Calculated properties

Within r2SCAN meta-GGA, CaAg$_{2}$S$_{2}$ (space group P$\bar{3}$m1) is found to have a compression modulus of 66 GPa. Within HSE06 hybrid DFT, In$_{10}$Ge$_{2}$O$_{19}$ (space group Cmc2$_{1}$) is found to have a formation energy of -1.53 eV per atom. The (110) surface of ZnTe (space group F-43m) was studied in band alignment in G0W0 (on r²SCAN's bands), where its ionization energy (G0W0) equals 6.19 eV and its G0W0 electron affinity of the most stable surface equals 3.54 eV. Experiment gives it an ionisation energy of 5.76 eV ((110) face). Experiment gives ZnTe (cubic, F-43m) an electron affinity of 3.5 eV. CaMg$_{4}$Au$_{2}$ (space group P4$_{2}$/mnm) was studied in r2SCAN meta-GGA, where its formation energy equals -0.52 eV per atom. the (10$\bar{1}$2) MoCoP$_{2}$ surface (space group P6$_{3}$/mmc) (spin-restricted) was studied in DFT (PBEsol), where its WF equals 4.89 eV. A He interstitial in ordered RhSn$_{0.5}$Ge$_{0.5}$ (space group P2$_{1}$) was studied in r2SCAN meta-GGA, where its He binding energy (one added atom) equals -2.90 eV, its change in cell volume induced by one extra helium atom equals 23.9 Å³ and its net cell magnetic moment change ΔM for one added He atom equals 0.00 μ_B. Within HSE06 hybrid DFT, Bi$_{2}$S$_{2}$ICl (space group Pmm2) is found to have a theoretical VBM–CBM gap of 1.88 eV. Within a search for surface states (r²SCAN+rVV10), Cu$_{2}$Al$_{2}$Te$_{3}$Se (space group C2) (face: (1 1 0)) (remark: may differ on a face or cut of like energy) is found to have a theoretical energy range of the band gap covered by surface states of 0.00 eV, a theoretical extension of filled surface states into the gap from the valence band edge of 0.00 eV and a theoretical band gap narrowing due to unoccupied surface states of 0.00 eV.